PBEsol gives Mg5RhAg (P4/mmm) an elastic constant C33 of 73.77 GPa, an elastic constant C44 of 32.09 GPa, a Voigt-Reuss-Hill Poisson ratio ν_VRH of 0.314, a polycrystalline P-wave velocity of 4.806 km s⁻¹, a polycrystalline transverse sound velocity of 2.503 km s⁻¹ and a Debye characteristic temperature from elastic data of 310.2 K. PBEsol gives Rb3ClBr2 (P-3m1) (on the lattice of Cs3ClBr2) an elastic constant C33 of 12.92 GPa, an elastic constant C44 of 5.13 GPa, a Voigt-Reuss-Hill Poisson ratio ν_VRH of 0.176, a polycrystalline P-wave velocity of 2.139 km s⁻¹, a polycrystalline transverse sound velocity of 1.341 km s⁻¹ and a Debye characteristic temperature from elastic data of 124.0 K. r2SCAN predicts that cadmium selenide (R3m, #160) has an elastic constant C33 of 82.54 GPa, an elastic constant C44 of 12.94 GPa, a Voigt-Reuss-Hill Poisson ratio ν_VRH of 0.368, a polycrystalline P-wave velocity of 3.622 km s⁻¹, a polycrystalline transverse sound velocity of 1.656 km s⁻¹ and a Debye characteristic temperature from elastic data of 181.0 K. Experiment gives CdSe (P63mc) a Poisson's ratio of 0.38 (polycrystal, 295 K, from pulse-echo speeds of sound), a longitudinal speed of sound of 3.57 km/s (single crystal, low temperature, resonant Brillouin scattering), a transverse speed of sound of 1.54 km/s (single crystal, 300 K, piezoelectrically active shear mode) and a Debye temperature of 181 K. r2SCAN predicts that Mo3NbTi2 (R-3m, #166) has an elastic constant C33 of 286.0 GPa, an elastic constant C44 of 56.37 GPa, a Voigt-Reuss-Hill Poisson ratio ν_VRH of 0.346, a polycrystalline P-wave velocity of 5.985 km s⁻¹, a polycrystalline transverse sound velocity of 2.905 km s⁻¹ and a Debye characteristic temperature from elastic data of 376.4 K. GAM predicts that Ag2AlGaO4 (R-3m) has an elastic constant C33 of 357.7 GPa, an elastic constant C44 of 16.76 GPa and a Voigt-Reuss-Hill Poisson ratio ν_VRH of 0.332. HSE06 gives TiRu4Mo3 (I4/mmm, #139) an elastic constant C33 of 426.2 GPa, an elastic constant C44 of 101.4 GPa, a Voigt-Reuss-Hill Poisson ratio ν_VRH of 0.328, a polycrystalline P-wave velocity of 6.352 km s⁻¹, a polycrystalline transverse sound velocity of 3.215 km s⁻¹ and a Debye characteristic temperature from elastic data of 439.9 K. r2SCAN predicts that Y2MgSe4 (I-4, #82) has an elastic constant C33 of 32.22 GPa, an elastic constant C44 of 8.82 GPa and a Voigt-Reuss-Hill Poisson ratio ν_VRH of 0.396. HSE06 predicts that NiPt2Mo3Si3 (P3m1, #156) has an elastic constant C33 of 297.6 GPa, an elastic constant C44 of 52.26 GPa, a Voigt-Reuss-Hill Poisson ratio ν_VRH of 0.414, a polycrystalline P-wave velocity of 5.104 km s⁻¹, a polycrystalline transverse sound velocity of 1.956 km s⁻¹ and a Debye characteristic temperature from elastic data of 262.1 K. PBEsol gives α-WB (I41/amd) an elastic constant C33 of 609.2 GPa, an elastic constant C44 of 241.2 GPa, a Voigt-Reuss-Hill Poisson ratio ν_VRH of 0.248, a polycrystalline P-wave velocity of 6.434 km s⁻¹, a polycrystalline transverse sound velocity of 3.722 km s⁻¹ and a Debye characteristic temperature from elastic data of 566.1 K. Measurements on WB (I41/amd) find a Debye temperature of 391 K (calorimetric, low-temperature specific heat). r2SCAN predicts that Cu3Ag2 (R-3m, #166) (in the Rh2Cu3 lattice) has an elastic constant C33 of 333.3 GPa, an elastic constant C44 of 48.91 GPa, a Voigt-Reuss-Hill Poisson ratio ν_VRH of 0.381, a polycrystalline P-wave velocity of 5.269 km s⁻¹, a polycrystalline transverse sound velocity of 2.310 km s⁻¹ and a Debye characteristic temperature from elastic data of 334.0 K. PBEsol predicts that chalcopyrite copper gallium sulfide has an elastic constant C33 of 119.7 GPa, an elastic constant C44 of 52.47 GPa, a Voigt-Reuss-Hill Poisson ratio ν_VRH of 0.310, a polycrystalline P-wave velocity of 5.551 km s⁻¹, a polycrystalline transverse sound velocity of 2.913 km s⁻¹ and a Debye characteristic temperature from elastic data of 368.2 K. Measurements on it find a Debye temperature of 356 K (limit T to 0 K). r2SCAN predicts that AgRbSiBr6 (P312, #149) has an elastic constant C33 of 12.98 GPa, an elastic constant C44 of 5.93 GPa, a Voigt-Reuss-Hill Poisson ratio ν_VRH of 0.362, a polycrystalline P-wave velocity of 2.272 km s⁻¹, a polycrystalline transverse sound velocity of 1.057 km s⁻¹ and a Debye characteristic temperature from elastic data of 108.6 K.